DFT results

CsInW2O8 [P-3m1] was studied in PET-MAD-S 1.6 (machine-learned potential), where its atomic volume equals 20.4 Å3/atom.

ordered ScSb0.2As0.8 [Immm] was studied in optB86b-vdW (remark: doubtful: it includes the strain energy of another functional's geometry), where its E_f equals -1.31 eV/atom.

Within PET-OMAD-S (machine-learned potential), CdP2 [Pna21] is found to have a Voigt–Reuss–Hill shear modulus of 28.55 GPa, a polycrystalline Young's modulus (Hill) of 74.21 GPa, a Voigt-Reuss-Hill Poisson ratio ν_VRH of 0.300, a longitudinal wave speed cL in a polycrystal of 4.860 km s⁻¹, a polycrystalline shear wave velocity of 2.599 km s⁻¹ and a Debye temperature ΘD from the average sound velocity of 304.6 K.

Measurements on YTaO4 (C2/c) at ambient pressure find an optical gap of 5.0 eV (single crystal, absorption edge from Tauc plots of polarized transmittance). Within r²SCAN+SOC, M-YTaO4 [C2/c] (at 4.5 GPa) is found to have a calculated band gap Eg of 4.66 eV.

ZrTaFe2 [P4/mmm] was studied in PBEsol, where its magnetic moment equals 0.25 μB/atom.

anti-Ruddlesden-Popper Ca4Sb2O [I4/mmm] was studied in HSE06, where its calculated band gap Eg equals 1.59 eV.

TaAgNi2 [I4/mmm] was studied in MACE-MPA-0 (machine-learned potential), where its bulk modulus B equals 189 GPa.

TaMo7 [Cmmm] was studied in PET-OMAD-S (machine-learned potential), where its lowest zone-centre optic mode frequency (negative when imaginary) equals 144.3 cm-1.